Simulation summary

Formula	Symmetry	Case	Functional	Remark	Top optical phonon [cm-1]	measured
Al2InGa3As6	P31m, No. 157	(0001) biaxial strain, ε = -0.8%	MACE-MPA-0 (machine-learned potential)	without LO-TO splitting	346	-
PbSb2Te4	I-4m2	-	PET-OMAD-S (machine-learned potential)	without LO-TO splitting	118	-
cotunnite-type SrH2	Pnma	-	DFT-PBEsol	without LO-TO splitting	1059	-
VHfCN	R3m	-	PET-OMat-S (machine-learned potential)	without LO-TO splitting	660	-
AgBF4	Cmcm	-	DFT-PBE	without LO-TO splitting	1024	-
CSi2O6	C2	-	MACE-MPA-0 (machine-learned potential)	without LO-TO splitting	1142	-
gallium arsenide (GaAs)	Fm-3m, No. 225	lattice parameters set to InAs values	GFN1-xTB (tight binding)	without LO-TO splitting	107	unstrained GaAs (F-43m): highest zone-centre phonon = 267.5 cm⁻¹ (zone-centre TO phonon)
wurtzite CdTe	P63mc	-	DFT-PBEsol	without LO-TO splitting	144	CdTe (F-43m): highest zone-centre phonon = 141 cm⁻¹ (Raman scattering)